DFT results

## VYO4 in I41/amd, #141
PBE+D3 results
static k value: 12.0
experimental value: static permittivity = 11.03 (polycrystal, microwave TE01δ resonator)

## delafossite CuAlO2 in R-3m
HSE06+D3 results
static k value: 8.3
experimental value: static permittivity = 5.5 (single crystal, along c, polarized infrared reflectance)

## PbO in P4/nmm, #129
revPBE+D3 results
static k value: 18.3
experimental value: static permittivity = 25.9 (tetragonal, 298 K)

## rock-salt MgS in Fm-3m, #225
revPBE results
static k value: 17.2
experimental value: static permittivity = 11 (rock salt)

## CuBaB2O5 in C2, #5
revPBE+D3 results
static k value: 9.2
experimental value: static permittivity = 7.3 (ceramic, microwave frequency)

## X2-Y2SiO5
PBE+D3 results
static k value: 11.7
experimental value: static permittivity = 10.96 (middle principal value, infrared generalized ellipsometry)

## NaBrO3 in P213, #198
r2SCAN results
static k value: 5.8
experimental value: static permittivity = 5.7 (298 K, unclamped, at 1 kHz)

## rock-salt NaF in Fm-3m, #225
revPBE+D3 results
static k value: 5.0
experimental value: static permittivity = 5.1 (table mostly at 300 K)

## CdCl2-type NiI2
r2SCAN+rVV10, with HSE06's ε∞ results
static k value: 7.0
experimental value: static permittivity = 8 (in the basal plane, infrared reflectivity)

## Bi4Ge3O12 in I-43d, #220
r2SCAN0 results
static k value: 13.8
experimental value: static permittivity = 16 (cubic, single crystal, clamped)

## orthorhombic LaGaO3 in Pnma
revPBE results
static k value: 31.4
experimental value: static permittivity = 25 (single crystal)

## ReO3-type ScF3
revPBE+D3 results
static k value: 9.0

## HgSb4S8 in C2/c, #15
PBEsol results
static k value: 87.9
experimental value: static permittivity = 27 (livingstonite, in the basal plane, 295 K, at microwave frequency)

## alpha-Li3BO3
r2SCAN+D4 results
static k value: 6.6
experimental value: static permittivity = 5 (ceramic, microwave frequency, sintered at 600 C)

## alpha-LiIO3
PBE results
static k value: 8.3
experimental value: static permittivity = 6.6 (for longitudinal-wave transducer element)

## alpha-ZnLiPO4
PBE results
static k value: 6.0

## ZnCr2O4 in Fd-3m
PBE results
static k value: 11.4

## c-BAs
r2SCAN results
static k value: 9.4

## PbHfO3 in Pbam
revPBE+D3 results
static k value: 92.9
experimental value: static permittivity = 120 (powder, dielectric measurement at room temperature)

## tetragonal GaAgS2
r2SCAN results
static k value: 9.0
experimental value: static permittivity = 8.41 (average over crystal directions)

## CsCl-type TlBr in Pm-3m, #221
HSE06+D3 results
static k value: 38.1
experimental value: static permittivity = 30.3 (298 K, at 1 kHz-10 MHz)

## scheelite-type WCaO4
r2SCAN0 results
static k value: 9.8
experimental value: static permittivity = 10.7 (powder, microwave permittivity measurement)

## rhombohedral KIO3
RPBE results
remark: it relaxed far from the starting structure
static k value: 8.2
experimental value: KIO3 (P1): static permittivity = 10 (293 K, at 100 kHz)

## gamma-CuI in F-43m
PBE+D3 results
static k value: 7.6
experimental value: static permittivity = 6.5 (experimental value quoted from Hanson et al.)